DFT results

Formula, Symmetry, System, experimental value, Functional, Remark, Result
Sr2AgAuBi2, Cm, -, -, PET-MAD-S 1.6 (machine-learned potential), -, S-wave velocity of the polycrystalline material 1.700 km/s; Debye temperature derived from elastic moduli 180.8 K
B5N4As, I-4, -, -, HSE06, -, computed minimum direct band gap 4.614 eV; harmonic mean of the directional hole effective masses 0.571 mₑ
Ga2IBr, C2/m, -, -, optPBE-vdW, -, heat of formation -0.69 eV atom⁻¹
BaZn3Ga, I4mm, -, -, r2SCAN, -, mean atomic volume 21.9 Å³/atom
silver indium sulfide, P-4m2, -, -, r2SCAN, without LO-TO splitting, top zone-centre optical mode 292 cm-1
CsRbCa2As2, P4mm, -, -, HISS+SOC, -, computed minimum direct band gap 2.440 eV
lithium calcium borate, P-1, -, -, r2SCAN, -, heat of formation -2.86 eV atom⁻¹
MgZnSe2, R3m, +3% (0001) biaxial strain, -, r2SCAN, -, computed E_gap 1.87 eV
ScSeO3Cl, P2_1/m, -, -, r2SCAN, -, mean atomic volume 17.4 Å³/atom
Al4PAs2Sb, P-42m, -, -, HSE06, -, electron effective mass m* 0.22 mₑ
Ba2NiPdO6, P-3m1, -, -, r²SCAN+rVV10, -, mean atomic volume 13.8 Å³/atom
CuBS2, I-42d, "+2.25% biaxial strain in the (100) plane, other dimensions held", -, r2SCAN, -, static dielectric constant 9.4
Cd5ZnS3Se3, R3, -, -, PBEsol, -, mean atomic volume 25.3 Å³/atom
L12 NbRu3, Pm-3m, +1% uniaxial strain along [001], -, r2SCAN, without LO-TO splitting, top zone-centre optical mode 201 cm-1
MnAlSn, Pnma, -0.8% (001) biaxial strain, -, HSE06, without LO-TO splitting, top zone-centre optical mode 390 cm-1
BaSrAg2SbAs, C2/m, -, -, PET-MAD-S 1.6+D3(BJ) (machine-learned potential), -, S-wave velocity of the polycrystalline material 2.241 km/s; Debye temperature derived from elastic moduli 245.0 K
VZn3Ga3, R-3m, -, -, PET-MAD-S 1.6 (machine-learned potential), -, min. optical phonon freq. at Γ (imag. as negative) 62.05 cm-1
InGaN2, P-4m2, -2% (100) biaxial strain, -, PBEsol, -, "energy relative to the unstrained structure 10.69 meV/atom; average in-plane normal stress (+ tensile, − compressive) -6.399 GPa"
carbon dioxide, C2, "ε_biax = -3% in the (001) plane, all other strains zero", -, HSE06, -, computed minimum direct band gap 10.33 eV
Nb2Ga, I4/mmm, -, -, PBEsol+DMFT, -, maximum long-time d-shell magnetic moment in the paramagnetic phase 0.146 μB; highest instantaneous on-site magnetic moment of the d electrons 1.742 μB; quasi-particle mass in units of the bare band mass 1.122
Pb3Sn3Se2Te4, C2/m, -, -, HSE06, -, computed minimum direct band gap 0.489 eV
LaSn2Sb, P4/mmm, -, -, HSE06, -, density of states within about 0.2 eV of the Fermi energy 0.496 states/eV per atom; Voigt–Reuss–Hill shear modulus 23.01 GPa; Hill Young's modulus EH 61.18 GPa; c11 84.07 GPa; c12 53.37 GPa; c13 50.36 GPa
CdI2-type tin diselenide, -, +1.5% (0001) biaxial strain, "unstrained SnSe2 (CdI2 type, P-3m1): smallest direct gap 1.62 eV (single crystal, 300 K, forbidden direct transitions, optical absorption edge)", HSE12s, -, computed minimum direct band gap 1.551 eV
GeZr3C3Sn, Amm2, at the lattice parameters of GeTa3C3Sn, -, HSE06, -, density of states within about 0.2 eV of the Fermi energy 0.243 states/eV per atom
Cu2InGaTe2Se2, Fmm2, -, -, LDA, -, mean atomic volume 25.3 Å³/atom
GeSb3, R-3m, -, -, SOGGA, doubtful: it relaxed to a cell whose proportions differ from the given one's by over 8%; without LO-TO splitting, top zone-centre optical mode 131 cm-1
Mo5Ru, P4/mmm, -, -, r²SCAN+SOC, -, heat of formation 0.11 eV atom⁻¹
K2AcSbTe4, P2/m, -, -, DSH, -, computed E_gap 1.85 eV
AuCu5Sn2, I4/mmm, at the lattice parameters of AuCu5Ga2, -, PBEsol+D3(BJ), -, density of states within about 0.2 eV of the Fermi energy 0.244 states/eV per atom
hexagonal diamond silicon, P6_3/mmc, uniaxial strain ∥ [0001]: +0.5%, "unstrained Si (4-layer polytype, P63/mmc): band gap 1.2 eV (optical transmission)", HSE06, -, computed E_gap 1.02 eV
V4N3, I4/mmm, -, -, PET-OMat-S (machine-learned potential), -, min. optical phonon freq. at Γ (imag. as negative) 166.6 cm-1
LaRuAs2, R-3m, -, -, LDA, -, density of states within about 0.2 eV of the Fermi energy 0.580 states/eV per atom; average vF 4.116 10⁵ m/s